{"formula": "LiAg2Ga", "sg": "Fm-3m", "case": "(110) surface, 6.8 Å film", "xc": "GGA-PBE", "work function [eV]": 4.1}
{"formula": "trigonal InTaPI", "sg": "No. 156", "case": "two-dimensional structure, layer count 2", "xc": "rev-vdW-DF2", "remark": "doubtful", "work function [eV]": 3.5}
{"formula": "AuCdSb", "sg": "F-43m", "case": "(110) surface, 7.1 Å film", "xc": "DFT-LDA", "work function [eV]": 4.7}
{"formula": "orthorhombic HgMg₂ (100) surface", "sg": "No. 62", "case": "t_film = 12.2 Å", "xc": "DFT-LDA", "work function [eV]": 3.2}
{"formula": "CuAuTe", "sg": "Cmcm", "case": "(010) surface, 13.3 Å film", "xc": "GGA-PBEsol", "work function [eV]": 4.3}
{"formula": "rhombohedral TaGe₂Sb (112̄0) surface", "sg": "No. 160", "case": "t_film = 7.3 Å", "xc": "GGA-PBEsol", "work function [eV]": 4.7}
{"formula": "CdI2-type FeBr₂", "case": "two-dimensional structure, layer count 2", "xc": "r2SCAN+rVV10", "work function [eV]": 5.2}
{"formula": "monoclinic CrMoSi₂ (001) surface", "sg": "No. 4", "case": "t_film = 14.1 Å", "xc": "r²SCAN", "work function [eV]": 4.0}
{"formula": "monoclinic PdFeSi₂ (001) surface", "sg": "No. 4", "case": "t_film = 14.0 Å", "xc": "RPBE", "remark": "doubtful", "work function [eV]": 4.5}
{"formula": "InTe", "sg": "P63/mmc", "case": "(10-10) surface, 3.7 Å film", "xc": "GGA-PBE", "work function [eV]": 4.1}
{"formula": "rhombohedral AlMg (101̄0) surface", "sg": "No. 166", "case": "t_film = 3.5 Å", "xc": "GGA-PBEsol", "work function [eV]": 3.8}
{"formula": "tetragonal NiAuLi₂O₄ (100) surface", "sg": "No. 119", "case": "t_film = 8.6 Å", "xc": "PW91", "work function [eV]": 5.0}
{"formula": "RhAl3", "sg": "P4/mmm", "case": "(110) surface, 4.0 Å film", "xc": "GGA-PBEsol", "work function [eV]": 4.5}
{"formula": "alpha-Ti (0001) surface", "sg": "No. 194", "case": "t_film = 13.7 Å", "xc": "MS2", "work function [eV]": 4.6, "experimental value": "work function 4.45 eV (hcp, (0001) face)"}
{"formula": "hexagonal NbSe₂", "sg": "No. 194", "case": "two-dimensional structure, layer count 3", "xc": "optB88-vdW", "work function [eV]": 5.7, "experimental value": "NbSe2 (P63/mmc): work function 5.9 eV"}
{"formula": "SnTi₂S₃Se₃", "case": "two-dimensional structure", "xc": "rev-vdW-DF2", "remark": "doubtful", "work function [eV]": 5.8}